With DFT-r2SCAN, we obtain for tetragonal ordered AuIn₀.₂Al₀.₈ (space group P4/mmm) a crystal density of 11.63 g/cm³, a mean distance to the closest neighbouring atom of 2.754 Å, a lattice parameter a of 3.100 Å, a unit-cell parameter c of 17.94 Å and a mean distance between the Au site and its first-shell neighbors of 2.900 Å.
Calculations on tetragonal CaPtAgGe₂ (space group I4̄m2) with DFT-PBEsol yield a crystal density of 8.454 g/cm³, a mean distance to the closest neighbouring atom of 2.661 Å, a lattice parameter a of 4.333 Å, a unit-cell parameter c of 10.21 Å and an avg. NN distance at the Ca site (16 neighbors) of 3.326 Å.
Calculations on tetragonal LuBi₂O₄Cl (space group P4/mmm) with DFT-PBEsol yield a crystal density of 8.955 g/cm³, a mean distance to the closest neighbouring atom of 2.371 Å, a lattice parameter a of 3.817 Å, a unit-cell parameter c of 8.810 Å and an avg. NN distance at the Lu site (8 neighbors) of 2.330 Å. Experiment gives it a = 3.823, c = 8.856 Å (powder X-ray diffraction).
Calculations on tetragonal CuGa₃Sb₂Se₂ (space group P4̄m2) with DFT-r2SCAN yield a crystal density of 5.527 g/cm³, a mean distance to the closest neighbouring atom of 2.523 Å, a lattice parameter a of 4.187 Å, a unit-cell parameter c of 11.55 Å and an avg. NN distance at the Sb site (4 neighbors) of 2.615 Å.
With DFT-r2SCAN, we obtain for CdHg3O4 (space group Pm-3m) a crystal density of 11.52 g/cm³, a mean distance to the closest neighbouring atom of 2.411 Å, a lattice parameter a of 4.823 Å, an average distance from Cd to its 6 nearest neighbors of 2.411 Å and an average distance from Hg to its 6 nearest neighbors of 2.411 Å.
Calculations on tetragonal LaPd₄Zn₂ (space group I4/mmm) with DFT-r2SCAN yield a crystal density of 9.620 g/cm³, a mean distance to the closest neighbouring atom of 2.721 Å, a lattice parameter a of 6.695 Å, a unit-cell parameter c of 5.355 Å and an avg. NN distance at the Pd site (11 neighbors) of 2.864 Å.
With DFT-r2SCAN, we obtain for tetragonal ScLa₂Zn₃ (space group P4/mmm) a crystal density of 6.128 g/cm³, a mean distance to the closest neighbouring atom of 3.051 Å, a lattice parameter a of 3.518 Å, a unit-cell parameter c of 11.36 Å and an avg. NN distance at the Sc site (8 neighbors) of 2.870 Å.
With DFT-r2SCAN, we obtain for K2TlAsI6 (space group R3) a crystal density of 4.187 g/cm³, a mean distance to the closest neighbouring atom of 3.070 Å, a lattice parameter a of 8.502 Å, a unit-cell parameter c of 21.27 Å and a mean distance between the I site and its first-shell neighbors of 2.893 Å.
Calculations on monoclinic Y₄Hf₃ZrP₄ (space group C2/m) with DFT-r2SCAN yield a crystal density of 7.401 g/cm³, a mean distance to the closest neighbouring atom of 2.852 Å, a lattice parameter a of 5.662 Å, a lattice constant b of 15.49 Å, a unit-cell parameter c of 5.662 Å and a cell angle beta (conventional cell) of 90.44 deg.
With DFT-HSE06, we obtain for monoclinic Na₂Li₂Ca₄SbAsP₂ (space group Pm) a crystal density of 2.501 g/cm³, a mean distance to the closest neighbouring atom of 2.853 Å, a lattice parameter a of 6.833 Å, a lattice constant b of 4.821 Å, a unit-cell parameter c of 9.648 Å and a cell angle beta (conventional cell) of 90.22 deg.
With DFT-HSE06, we obtain for cubic LaAlH₆ (space group Fm3̄m) a crystal density of 2.239 g/cm³, a mean distance to the closest neighbouring atom of 1.791 Å, a lattice parameter a of 7.989 Å and a mean distance between the H site and its first-shell neighbors of 1.722 Å.
Calculations on B1 AlN (-2% biaxial strain in the (110) plane) with DFT-r2SCAN yield a crystal density of 4.295 g/cm³, a mean distance to the closest neighbouring atom of 1.977 Å, a shortest bond length from Al to its first coordination sphere of 1.977 Å, a first-shell Al bond distance (max.) of 2.003 Å and a strain perpendicular to the (110) plane of 0.561 %. Experimentally, unstrained AlN (phase not stated) has a density of 3.26 g/cm³ (298 K, hexagonal).
With DFT-r2SCAN, we obtain for tetragonal Cs₂CaMgSb₂ (space group P4̄m2) a crystal density of 3.965 g/cm³, a mean distance to the closest neighbouring atom of 3.376 Å, a lattice parameter a of 5.183 Å, a unit-cell parameter c of 8.942 Å and an avg. NN distance at the Sb site (4 neighbors) of 3.071 Å.
Calculations on tetragonal CaZrIr (space group P4/nmm) with DFT-r2SCAN yield a crystal density of 7.249 g/cm³, a mean distance to the closest neighbouring atom of 2.801 Å, a lattice parameter a of 4.591 Å, a unit-cell parameter c of 7.032 Å and an avg. NN distance at the Zr site (4 neighbors) of 2.664 Å.
With DFT-r2SCAN, we obtain for Sr4P2BrI (space group R-3m) a crystal density of 3.853 g/cm³, a mean distance to the closest neighbouring atom of 3.125 Å, a lattice parameter a of 4.499 Å, a unit-cell parameter c of 45.67 Å and an avg. NN distance at the P site (6 neighbors) of 3.015 Å.
Calculations on rhombohedral ordered Rb₀.₅Na₀.₅Br (space group R3̄m) with DFT-r2SCAN yield a crystal density of 3.345 g/cm³, a mean distance to the closest neighbouring atom of 3.142 Å, a lattice parameter a of 4.504 Å, a unit-cell parameter c of 22.75 Å and an avg. NN distance at the Na site (6 neighbors) of 3.058 Å.
Calculations on Na2TlPS4 (space group I-42m) with DFT-HSE06 yield a crystal density of 3.356 g/cm³, a mean distance to the closest neighbouring atom of 2.390 Å, a lattice parameter a of 7.054 Å, a unit-cell parameter c of 8.144 Å and a mean distance between the S site and its first-shell neighbors of 2.041 Å.
Calculations on CsZnP (space group P63/mmc) with DFT-r2SCAN yield a crystal density of 4.481 g/cm³, a mean distance to the closest neighbouring atom of 2.830 Å, a lattice parameter a of 4.096 Å, a unit-cell parameter c of 11.69 Å and an avg. NN distance at the Cs site (12 neighbors) of 3.760 Å.
With DFT-PBEsol, we obtain for In2CrN3 (space group C2/m) a crystal density of 7.859 g/cm³, a mean distance to the closest neighbouring atom of 2.191 Å, a lattice parameter a of 14.01 Å, a lattice constant b of 3.185 Å, a unit-cell parameter c of 3.147 Å and a cell angle beta (conventional cell) of 103.0 deg.
Calculations on tetragonal AgCu₂Ga (space group P4/mmm) with DFT-r2SCAN yield a crystal density of 9.198 g/cm³, a mean distance to the closest neighbouring atom of 2.655 Å, a lattice parameter a of 3.917 Å, a unit-cell parameter c of 3.586 Å and an avg. NN distance at the Ag site (12 neighbors) of 2.693 Å.
Calculations on monoclinic Zn₂Pb₂AsP₂Sb (space group C2) with DFT-r2SCAN yield a crystal density of 6.258 g/cm³, a mean distance to the closest neighbouring atom of 2.497 Å, a lattice parameter a of 13.44 Å, a lattice constant b of 5.934 Å, a unit-cell parameter c of 5.954 Å and a cell angle beta (conventional cell) of 116.1 deg.
With DFT-r2SCAN, we obtain for rhombohedral CaCdZn₂Te₄ (space group R3m) a crystal density of 4.891 g/cm³, a mean distance to the closest neighbouring atom of 2.725 Å, a lattice parameter a of 4.508 Å, a unit-cell parameter c of 45.94 Å and an avg. NN distance at the Ca site (4 neighbors) of 3.001 Å.
With DFT-PBEsol, we obtain for In2S3 (space group Fddd) a crystal density of 4.777 g/cm³, a mean distance to the closest neighbouring atom of 2.568 Å, a lattice parameter a of 7.490 Å, a lattice constant b of 10.72 Å, a unit-cell parameter c of 22.57 Å and an avg. NN distance at the In site (6 neighbors) of 2.635 Å. Measurements on In2S3 (β, I41/amd) find a density of 4.613 g/cm³ (single crystal).
Calculations on rhombohedral CaSrICl₃ (space group R3m) with DFT-r2SCAN yield a crystal density of 3.156 g/cm³, a mean distance to the closest neighbouring atom of 2.954 Å, a lattice parameter a of 4.641 Å and an avg. NN distance at the Ca site (7 neighbors) of 2.915 Å.